{"compound": "VNbO4", "space_group": "#65", "method": "PBE", "net magnetic moment [μB/atom]": 0.31}
{"compound": "siderite (FeCO3)", "space_group": "R-3c", "system": "-3% uniaxial strain along [1-100]", "method": "PBEsol", "net magnetic moment [μB/atom]": 0.80}
{"compound": "RuCoB", "space_group": "#69", "method": "PBE", "net magnetic moment [μB/atom]": 0.51}
{"compound": "LaLuCr2O6", "space_group": "#26", "method": "PBE+U", "net magnetic moment [μB/atom]": 0.00}
{"compound": "AgFePO4", "space_group": "#14", "method": "PBE+U", "net magnetic moment [μB/atom]": 0.00}
{"compound": "HfVN2", "space_group": "#123", "method": "LDA", "remark": "not the ground state", "net magnetic moment [μB/atom]": 0.09}
{"compound": "Li3Ti2Ir3B", "space_group": "R3m", "system": "on the lattice of Li3Zr2Ir3B", "method": "LDA", "net magnetic moment [μB/atom]": 0.00}
{"compound": "MgCu4O5", "space_group": "#166", "method": "WC", "net magnetic moment [μB/atom]": 0.00}
{"compound": "Li3Co2NiO6", "space_group": "#12", "system": "(001) biaxial strain, ε = +0.8%", "method": "PBEsol", "net magnetic moment [μB/atom]": 0.08}
{"compound": "Fe2PdNi", "space_group": "#123", "system": "(001) biaxial strain, ε = +3%", "method": "vdW-DF-C09", "net magnetic moment [μB/atom]": 1.65}
{"compound": "CdMnSSe", "space_group": "Cm", "system": "+2.4% shear strain between [010] and [001]", "method": "WC", "net magnetic moment [μB/atom]": 0.00}
{"compound": "Ba2HfVO6", "space_group": "#123", "method": "PBE+U", "net magnetic moment [μB/atom]": 0.10}
{"compound": "CoFe", "space_group": "#166", "method": "PBEsol", "net magnetic moment [μB/atom]": 1.94, "experimental value": "CoFe (phase not stated): saturation moment per atom = 2.4 μB (293 K)"}
{"compound": "MnZnO2", "space_group": "#26", "system": "(001) biaxial strain, ε = -3%", "method": "SCAN", "net magnetic moment [μB/atom]": 1.25}
{"compound": "tetrataenite (NiFe)", "system": "(001) biaxial strain, ε = -2%", "method": "PBE", "net magnetic moment [μB/atom]": 1.65, "experimental value": "unstrained Fe0.5Ni0.5 (alloy, Fm-3m): saturation moment per atom = 1.69 μB (experimental value quoted from Swartzendruber et al.)"}
{"compound": "Heusler Co2FeSi", "method": "LDA", "net magnetic moment [μB/atom]": 1.20, "experimental value": "saturation moment per atom = 1.492 μB (L2_1 Heusler, 5 K, SQUID magnetometry)"}
{"compound": "CoCu", "space_group": "#227", "method": "PBEsol", "net magnetic moment [μB/atom]": 0.79}
{"compound": "FeGe2", "space_group": "#69", "system": "sheared by +3% between the [100] and [001] axes", "method": "PBE", "net magnetic moment [μB/atom]": 0.00}
{"compound": "CaMn2Se3", "space_group": "#164", "method": "PBEsol", "remark": "not the ground state", "net magnetic moment [μB/atom]": 1.61}
{"compound": "NiWO4", "space_group": "#13", "system": "uniaxially strained by -1.5% along [001]", "method": "PBEsol", "net magnetic moment [μB/atom]": 0.33}
{"compound": "IrCo3", "space_group": "P-6m2", "system": "+1% biaxial strain in the (0001) plane", "method": "LDA", "net magnetic moment [μB/atom]": 1.14}
{"compound": "FePtPdNi", "space_group": "#47", "system": "+2% strain along the [001] axis, no transverse cell relaxation", "method": "PBEsol", "net magnetic moment [μB/atom]": 1.20}
{"compound": "RuIr2VO8", "space_group": "#35", "system": "keeping the RuIr2NbO8 lattice", "method": "PBE+U", "net magnetic moment [μB/atom]": 0.05}
{"compound": "FePt3", "space_group": "#123", "system": "at a pressure of 4.5 GPa", "method": "PW91", "net magnetic moment [μB/atom]": 0.00, "experimental value": "FePt3 (disordered, Fm-3m) at ambient pressure: saturation moment per atom = 1 μB (disordered by plastic deformation, 24.9 at.% Fe)"}
{"compound": "FeCoB2", "space_group": "I-4m2", "system": "+0.5% uniaxial strain along [100]", "method": "PBEsol", "net magnetic moment [μB/atom]": 0.38}
{"compound": "FeMn3Zn4", "space_group": "#123", "method": "PBE", "net magnetic moment [μB/atom]": 1.31}
{"compound": "Pt2MnGa", "space_group": "Fm-3m", "system": "on the lattice of Co2MnGa", "method": "PBE", "net magnetic moment [μB/atom]": 0.93}
{"compound": "MnSbO3", "space_group": "C2/c", "system": "spins alternating (100) planes", "method": "PBEsol+U", "net magnetic moment [μB/atom]": 0.00}
{"compound": "Ba4ZrMn3O12", "space_group": "#166", "method": "r2SCAN", "net magnetic moment [μB/atom]": 0.15}
{"compound": "La3TiAl2O9", "space_group": "P4/mmm", "method": "PBEsol", "net magnetic moment [μB/atom]": 0.05}
{"compound": "σ-Ni2P2O7", "space_group": "P21/c", "system": "-1% biaxial strain in the (001) plane", "method": "PBE+U", "remark": "not the ground state", "net magnetic moment [μB/atom]": 0.36}
{"compound": "ordered K0.5Rb1.5NiO2", "space_group": "#38", "system": "(001) biaxial strain, ε = +1.2%", "method": "PBE", "net magnetic moment [μB/atom]": 0.40}